First-principles data

crystal & symmetry & system & theory & calculated E_gap [eV] & experiment \\
\hline
Co2MnNiB2 & Fmm2 & - & optB86b-vdW & 0.00 & - \\
ReMo3Se8 & P-6m2, hexagonal & - & r2SCAN+D3(BJ) & 0.00 & - \\
magnesium orthovanadate & Cmce, orthorhombic & - & PBE0 & 5.74 & optical gap 3.85 eV (fundamental absorption boundary, optical absorption) \\
MnHgCl2 & C2/m, monoclinic & +2.4% biaxial strain in the (010) plane & SOGGA11-X & 3.60 & - \\
K2MgZnSTe2 & Cm, monoclinic & - & DSH+SOC & 3.63 & - \\
MgZnHfTiN4 & P2/m & +2.4% biaxial strain in the (001) plane, other dimensions held & HSE & 1.82 & - \\
BaPbZnO2Br2 & Cm, monoclinic & - & GGA-PBEsol & 2.80 & - \\
MgCdO2 & R-3m, rhombohedral & +0.8% biaxial strain in the (0001) plane & HSE & 2.82 & - \\
GeSi4 & I-4m2, tetragonal & at 1 GPa & DD-PBE0 & 0.89 & Si0.8Ge0.2 (alloy, amorphous): optical gap 1.62 eV (film, hydrogenated (a-Si1-xGex:H), glow discharge) \\
alpha-ZnP2 & P43212 & -2.25% uniaxial strain along [001] & HSE & 2.10 & unstrained ZnP2 (P43212): band gap 2.1 eV (single crystal, indirect gap) \\
Mg4RhCu3 & P4/mmm & - & LDA & 0.00 & - \\
Ni3AgAu2In6 & R-3, rhombohedral & +4.5% biaxial strain in the (0001) plane & HSE & 0.00 & - \\
Pb2Ge2SeTe3 & R-3m, rhombohedral & - & HSE & 0.59 & - \\
Cd2Si2P3Sb & C2, monoclinic & on the lattice of Cd2Si2P3As & evGW0@r2SCAN & 1.30 & - \\
NbZrSnSe6 & R3, rhombohedral & - & HSE & 0.00 & - \\
tantalum monoarsenide & I41md, tetragonal & - & HSE12s & 0.00 & - \\